Within SCAN, BrKO3 (space group No. 160) is found to have a volume of 16.4 Å³ per atom. In experiments on BrKO3 (R3m), the volume is 16.95 Å³/atom (diffraction).
GeO3Sn (space group No. 14) was studied in HSEsol+SOC, where its electron effective mass equals 0.57 electron masses.
Cu3Ga2Mg (space group No. 194) was studied in DFT-PBEsol (remark: without LO-TO splitting), where its highest zone-center phonon equals 260 cm⁻¹.
Within hybrid DFT (HSE06), Al3Pd (space group No. 62) (remark: doubtful: it includes the strain energy of another functional's geometry) is found to have a formation energy of -0.58 eV per atom.
Within TM, an Ag dopant on an Al site in L21 AlNbRu2 (1 in every 8 substituted) is found to have a density of states within about 0.4 eV of the Fermi level of 0.394 states/eV per atom.
Within HSE12s, a Pb dopant on an In site (site 1 of 2) in Cu15In4 (space group No. 123) (25% Pb-doped) is found to have a density of states within about 0.4 eV of the Fermi level of 0.254 states/eV per atom.
Within SevenNet-0 (machine-learned potential), Au2Ba7Ga2Y (space group No. 74) (distant pair) is found to have an interaction energy of the pair (negative for attraction) of 0.100 eV.
A Br dopant on an O site (site 2 of 2) in BiLa3O6 (space group No. 148) (1 in every 24 substituted) was studied in hybrid DFT (HSE06), where its mean distance from the doped site to its 4 nearest neighbours equals 3.146 Å and its change in volume per atom equals 1.915 %.